Within HSE06, monoclinic Ga<sub>2</sub>Cd<sub>2</sub>TlKRb<sub>4</sub>Se<sub>8</sub> (P2<sub>1</sub>) is found to have a calculated least direct gap of 2.62 eV, a density of 4.41 g/cm³ and an energy above competing phases of -1 meV/atom.

Within HSE06, orthorhombic GeS (Cmcm) is found to have a calculated least direct gap of 1.15 eV and a calculated band gap with spin-orbit coupling of 0.90 eV. Experiment gives GeS (Pnma) a smallest direct gap of 1.6 eV (single crystal, room-temperature absorption) and a band gap of 1.65 eV.